Calculated properties

SevenNet-l3i5 (machine-learned potential) gives KRhF6 (space group No. 148) a cell volume per atom of 18.7 Å^3/atom. r2SCAN+D3(BJ) predicts that HfTiS4 (space group P-3m1) (+2.4% biaxial strain in the (0001) plane) has a cell volume per atom of 21.4 Å^3/atom. DFT-r2SCAN predicts that CsNaZn2P2 (space group No. 164) has a cell volume per atom of 23.8 Å^3/atom. DFT-HSE06 predicts that Hf3In (space group No. 223) (at 6 GPa) has a cell volume per atom of 20.9 Å^3/atom. DFT-r2SCAN gives CsInZrF6 (space group No. 5) (remark: doubtful: it relaxed to a cell whose proportions differ from the given one's by over 8%) a cell volume per atom of 23.3 Å^3/atom. DFT-PBEsol predicts that Cd4SO3 (space group No. 8) has a cell volume per atom of 17.9 Å^3/atom. r2SCAN+rVV10 gives Sr2HfZrO6 (space group No. 6) a cell volume per atom of 18.3 Å^3/atom. DFT-r2SCAN predicts that Au2ZnSb (space group R3m) has a cell volume per atom of 20.7 Å^3/atom. PET-OMAD-S (machine-learned potential) predicts that TiPt6Pd (space group No. 123) has a cell volume per atom of 14.8 Å^3/atom. DFT-r2SCAN predicts that Ti6SiAs (space group Pm-3) has a cell volume per atom of 15.6 Å^3/atom. Experimentally, VSi2 (P6422) has a volume of 12.82 Å³/atom (diffraction). DFT-r2SCAN gives VSi2 (space group No. 63) a cell volume per atom of 12.9 Å^3/atom. DFT-HSE06 gives Re2NiSn3 (space group No. 65) a cell volume per atom of 19.2 Å^3/atom. In the lab, unstrained SrAl2O4 (P21) shows a volume of 13.71 Å³/atom (diffraction). rigid-ion Morse (force field) gives SrAl2O4 (space group No. 5) ((010) in-plane biaxial strain of -1.5%) a cell volume per atom of 13.1 Å^3/atom. DFT-PBEsol gives HgSn2ZnTe4 (space group No. 12) a cell volume per atom of 27.6 Å^3/atom. optPBE-vdW predicts that Al4AsTe3 (space group No. 139) has a cell volume per atom of 24.1 Å^3/atom. DFT-PBEsol predicts that Nb2WMo (space group Fm-3m) has a cell volume per atom of 16.4 Å^3/atom. PET-MAD-S 1.6 (machine-learned potential) gives NbZrTa2Si2 (space group No. 42) a cell volume per atom of 16.8 Å^3/atom. DFT-PBEsol gives NaScCuAgCl6 (space group No. 146) a cell volume per atom of 22.6 Å^3/atom. PET-MAD-S 1.6 (machine-learned potential) gives Zr3CuAu2Ga3Sn3 (space group P-1) (-1% biaxial strain in the (010) plane) a cell volume per atom of 18.5 Å^3/atom. DFT-HSE06 gives ordered Rb0.5K2.5P (space group No. 156) a cell volume per atom of 36.1 Å^3/atom. LAK gives AuSbSn (space group F-43m) a cell volume per atom of 28.3 Å^3/atom. DFT-HSE06 gives In2GaAsSb2 (space group P-4m2) (at 2 GPa) a cell volume per atom of 29.7 Å^3/atom. r2SCAN+D3(BJ) gives Al2N (space group No. 166) a cell volume per atom of 10.7 Å^3/atom. r2SCAN+D3(BJ) predicts that gamma-InSe (-2.4% strain applied along the [11-20] axis) has a cell volume per atom of 29.2 Å^3/atom.